Computed values

Crystal	Symmetry	Case	Method	Remark	Theoretical E_gap [eV]	expt.
YScGa4N6	Cm	-1.6% biaxial strain in the (100) plane	B3LYP	-	4.38	-
CoC2N2S2	-	isolated sheet, both in-plane lattice constants changed by +1%	DFT-LDA	-	0.00	-
Ga2Al2PAs3	Cm, no. 8	uniaxial strain ∥ [100]: +2%	PBE+D4	-	1.02	-
Tl2SnCl6	Fm-3m, no. 225	under 1 GPa	HSE06 hybrid DFT	doubtful: the step to a band edge, which was taken from another method's bands, may not hold here	3.48	-
Sc4GaN5	Immm	on the lattice of Sc4InN5	HSE03	-	1.32	-
Hg2Zn3S4Se	R3m, no. 160	-	HSE06 hybrid DFT	-	1.38	-
Zn4SnSiO8	F-43m, no. 216	+3.6% shear, axes [110] and [001]	HSEsol	-	3.13	-
A15 Ti3Ir	-	-3% (111) biaxial strain	PW91	-	0.00	unstrained Ti3Ir (Pm-3n): band gap 0 eV (a metal, no gap)
WMo3S8	P-6m2	+2% biaxial strain in the (0001) plane, other dimensions held	HSE06@PBE	-	1.15	-
BaSrOS	P4/mmm, no. 123	-	DFT (PBE)	-	1.82	-
SrAl2ZrO6	R32, no. 155	-	DFT (PBEsol)	-	3.54	-
ordered In0.5Ga0.5Te	I222, no. 23	under 4 GPa	DFT-LDA	-	0.00	-
Li3La	Fm-3m	-	WC	-	0.00	-
Au2Cl3	R-3c, no. 167	-	LAK	-	0.00	-
Ni4TiGeO8	F-43m, no. 216	-	DFT-LDA	not the ground state	0.23	-
Zr5SiN8	I-4, no. 82	-	PBE0@PBE	-	3.16	-
Cd2TeSe	Cm	+1.5% uniaxial strain along [010]	r2SCAN meta-GGA	-	0.93	-
2H-SnS2	P-3m1, no. 164	+3% (0001) biaxial strain	HSE06@PBE	-	1.69	unstrained SnS2 (2H, P-3m1): band gap 2.2 eV (indirect)
ScPb2SbO6	P4/mmm, no. 123	under 2 GPa	DFT (PBE)	-	2.23	-
Mg2GeSnO6	Cc, no. 9	-	MS2	-	2.48	-
CuPt-ordered GaP0.5As0.5	-	+2.25% (0001) biaxial strain	GLLB-SC	-	1.03	unstrained GaP0.5As0.5 (alloy, F-43m): band gap 2.05 eV
ordered Sr0.5Ca0.5H2	Pmn21, no. 31	-	PBEsol+D3(BJ)	-	2.72	-
RuIr3Ni2	P3m1, no. 156	-	RPBE	-	0.00	-
ScAl3B2N6	P3m1, no. 156	-	HSE06 hybrid DFT	-	3.55	-